Calculated properties

DD-r2SCANH run on CsLiZrF6 (P312, no. 149) finished: calculated band gap = 12.68 eV
PBEsol+DMFT run on Mn2IrCo2PtAl2 (P-4m2, no. 115) finished: calculated band gap = 0.00 eV
HSE06 run on Ag2Bi2ZrO4Se2 (I4/mmm, no. 139) finished: calculated band gap = 1.36 eV
TASK run on C6H12Se2 (P-1), at 2 GPa finished: calculated band gap = 2.16 eV
PBEsol run on NbV5C4 (P4/m, no. 83) finished: calculated band gap = 0.00 eV
PBEsol run on Ni2PtAl3 (P3m1), +1% biaxial strain in the (10-10) plane, other dimensions held finished: calculated band gap = 0.00 eV
HSE06 run on LaAgF4 (P4/mmm, no. 123) finished: calculated band gap = 4.87 eV
HSEsol run on ordered Si0.5Ge0.375Sn0.125 (Cmm2, no. 35) finished: calculated band gap = 0.55 eV
OFR2 run on La2Cu2O5 (Pbam, no. 55) finished: calculated band gap = 0.00 eV
HSE06 run on CsMg3CdP3 (Pmm2, no. 25), at the lattice parameters of CsMg3CdAs3 finished: calculated band gap = 2.02 eV
HSE06 run on Cd2HgC3N6 (C2/m, no. 12) finished: calculated band gap = 2.48 eV
HSE06 run on LiAg2MoO3F3 (R3), on the lattice of Na2LiMoO3F3 finished: calculated band gap = 3.49 eV
MS0 run on C6H12 (P2_1/c, no. 14), at a pressure of 1 GPa finished: calculated band gap = 7.65 eV
HSE06 run on Sc4RhCo2Ag (R-3m, no. 166) finished: calculated band gap = 0.00 eV
HSEsol+SOC run on Cs2ZnSi (Cmcm), -2% biaxial strain in the (001) plane finished: calculated band gap = 0.99 eV
r2SCAN run on AuAg8 (I4/mmm), +0.5% biaxial strain in the (001) plane finished: calculated band gap = 0.00 eV
evGW0@r2SCAN run on Li2CdGeS3Te (Cm, no. 8) finished: calculated band gap = 3.02 eV
HSE12 run on Co5PtCu (I4mm, no. 107), shear strain of +1.5% between the [110] and [001] directions finished: calculated band gap = 0.00 eV
MS2 run on Pb2ZnGe2O7 (P-421m) finished: calculated band gap = 2.39 eV
HISS+SOC run on Nb2GaC MAX phase, under uniaxial strain of -1% in the [0001] direction finished: calculated band gap = 0.00 eV
DD-r2SCANH run on C5H4P2O3Se2 (P-1, no. 2) finished: calculated band gap = 3.74 eV
LDA run on C6H6AlIO2 (P-1) finished: calculated band gap = 2.97 eV
HSE06 run on scheelite-type BaMoO4 (I41/a) finished: calculated band gap = 5.71 eV; vs experiment: optical gap 4.43 eV (at an unstated temperature, by optical absorption, on a single crystal)
HSE06 run on TiFeN (P4/nmm, no. 129) finished: calculated band gap = 0.00 eV